Simulation summary

According to DFT (PBEsol), LiAlH4 (space group P-43m) (+1.5% (110) biaxial strain) (remark: without LO-TO splitting) has a highest phonon wavenumber at q = 0 (without LO–TO splitting) of 1875 cm^-1. Measurements on unstrained LiAlH4 (alpha, monoclinic, P21/c) find a highest zone-centre phonon of 1829 cm⁻¹ (powder, 300 K, Raman spectroscopy).
According to rigid-ion Morse (force field), ordered Mg0.6Zn0.4O (space group R-3m) (remark: without LO-TO splitting) has a highest phonon wavenumber at q = 0 (without LO–TO splitting) of 713 cm^-1.
According to Tersoff (force field), ordered Ge0.25Si0.75 (space group P-4m2) (biaxially strained by -4.5% in the (001) plane, cell otherwise fixed) (remark: without LO-TO splitting) has a highest phonon wavenumber at q = 0 (without LO–TO splitting) of 585 cm^-1. When Ge0.25Si0.75 (diamond-type random alloy, Fd-3m) is measured, the highest zone-centre phonon is 502 cm⁻¹ (film, 300 K, Raman scattering).
At the DFT (PBEsol) level, ordered Cd0.25Mg0.75Te (space group Cm) (remark: without LO-TO splitting) shows a highest phonon wavenumber at q = 0 (without LO–TO splitting) of 275 cm^-1.
According to DFT (PBE), MgGeN2 (space group P3m1) (remark: without LO-TO splitting) has a highest phonon wavenumber at q = 0 (without LO–TO splitting) of 794 cm^-1.
According to GFN1-xTB (tight binding), ordered In0.6Ga0.4P (space group R3m) (remark: without LO-TO splitting) has a highest phonon wavenumber at q = 0 (without LO–TO splitting) of 373 cm^-1.
At the DFT-LDA level, Ag3Al (space group Fm-3m) (remark: without LO-TO splitting) shows a highest phonon wavenumber at q = 0 (without LO–TO splitting) of 207 cm^-1.
At the PET-OMat-S+D3(BJ) (machine-learned potential) level, SnPtS4 (space group P2/m) (remark: without LO-TO splitting) shows a highest phonon wavenumber at q = 0 (without LO–TO splitting) of 336 cm^-1.
According to AM05, NaAgSc2Te4 (space group P4/mmm) (remark: without LO-TO splitting) has a highest phonon wavenumber at q = 0 (without LO–TO splitting) of 245 cm^-1.
According to DFT (PBEsol), CaCl2-type CaBr2 (space group Pnnm) (remark: without LO-TO splitting) has a highest phonon wavenumber at q = 0 (without LO–TO splitting) of 211 cm^-1.
At the DFT (PBEsol) level, ordered Zr0.5Hf0.5O2 (space group P21/c) (-2.25% uniaxial deformation along [001], cell otherwise fixed) (remark: without LO-TO splitting) shows a highest phonon wavenumber at q = 0 (without LO–TO splitting) of 803 cm^-1.
According to DFT (PBE), ordered Ge0.2Si0.8C (space group I-4m2) (remark: without LO-TO splitting) has a highest phonon wavenumber at q = 0 (without LO–TO splitting) of 899 cm^-1.
At the PET-MAD-S 1.6 (machine-learned potential) level, MgLi2 (space group Fd-3m) (remark: without LO-TO splitting) shows a highest phonon wavenumber at q = 0 (without LO–TO splitting) of 505 cm^-1.
At the PET-OMat-S (machine-learned potential) level, Cr3Fe3GaBi (space group Pm) (remark: without LO-TO splitting) shows a highest phonon wavenumber at q = 0 (without LO–TO splitting) of 261 cm^-1.
At the PET-OMAD-S (machine-learned potential) level, rock-salt TiN (space group Fm-3m) (-1.5% biaxial strain in the (001) plane) (remark: without LO-TO splitting) shows a highest phonon wavenumber at q = 0 (without LO–TO splitting) of 572 cm^-1.
According to DFT (PBE), cubic CsO4Cl (under uniaxial strain of +1% in the [110] direction) (remark: without LO-TO splitting) has a highest phonon wavenumber at q = 0 (without LO–TO splitting) of 1014 cm^-1.